Computed values

[HSE06] MgPb2Se4Sn (space group C2/m): calculated bandgap = 0.7 eV
[HSE06] CoFeRhSi (space group F-43m), uniaxial strain ∥ [001]: +2%: calculated bandgap = 0.0 eV
[HSE06] HgSeTeZn (space group Cm): calculated bandgap = 0.7 eV
[HSE06] AlN3PSb3 (space group P3m1), using the In3AlN3P cell parameters: calculated bandgap = 0.0 eV
[r²SCAN+rVV10] B4 magnesium selenide, -4.5% biaxial strain in (10-10), no Poisson relaxation: calculated bandgap = 3.7 eV [experiment: unstrained MgSe (zinc blende, F-43m): band gap 4.05 eV (300 K)]
[HSE06+D3(BJ)] Ge2STe3 (space group Cm), -0.8% isotropic strain within the (001) plane: calculated bandgap = 0.2 eV
[HSE06] Cd4Hg2STe5 (space group P3m1), -2% biaxial strain in the (0001) plane: calculated bandgap = 0.3 eV
[WC] ScTe2Tl (space group R-3m): calculated bandgap = 0.0 eV
[HSE06] theta-alumina (space group C2/m), uniaxial strain ∥ [010]: -0.5%: calculated bandgap = 6.6 eV [experiment: unstrained Al2O3 (θ, C2/m): band gap 7.4 eV]
[HSE06] Al6As5P (space group C222): calculated bandgap = 2.1 eV
[v2-sregTM] NbNi3 (space group Pmmn), -2% uniaxial strain along [010]: calculated bandgap = 0.0 eV
[TPSS] Mo3W5 (space group Pm): calculated bandgap = 0.0 eV
[HSE06] Cu2MgSc3 (space group P4/mmm), using the MgSc3Ru2 cell parameters: calculated bandgap = 0.0 eV
[HSE06] ScZnAg2 (space group P4mm): calculated bandgap = 0.0 eV
[r²SCAN0] Ca3OSi (space group Imma): calculated bandgap = 1.3 eV [experiment: band gap 0.87 eV (powder, diffuse reflectance)]
[r²SCAN] C3NNb4 (space group Fmm2): calculated bandgap = 0.0 eV
[HSE06+D3(BJ)] In2S3Sb2Se3 (space group R3m), +1% isotropic strain within the (0001) plane: calculated bandgap = 1.2 eV
[r²SCAN+D3(BJ)] Bi2Te3 (space group Pnma): calculated bandgap = 0.8 eV [experiment: Bi2Te3 (trigonal, R-3m): band gap 0.13 eV]
[vdW-DF3-opt2] Hg4S2SeTe (space group I-42m): calculated bandgap = 0.0 eV
[SCAN] Rb2HfBr4I2 (space group C2/m), -2.4% uniaxial strain along [010]: calculated bandgap = 3.2 eV
[LDA] 2H-tungsten diselenide, +3% isotropic strain within the (0001) plane: calculated bandgap = 0.7 eV [experiment: unstrained WSe2 (2H, P63/mmc): band gap 1.2 eV]
[MN12-SX] N2OScTa (space group Pmc21), using the YTaN2O cell parameters: calculated bandgap = 2.4 eV
[HSE06] Bi4HgPb2Zn (space group I-4): calculated bandgap = 0.0 eV
[HSE06] NiTe5 (space group Cmmm), at 1.5 GPa: calculated bandgap = 0.0 eV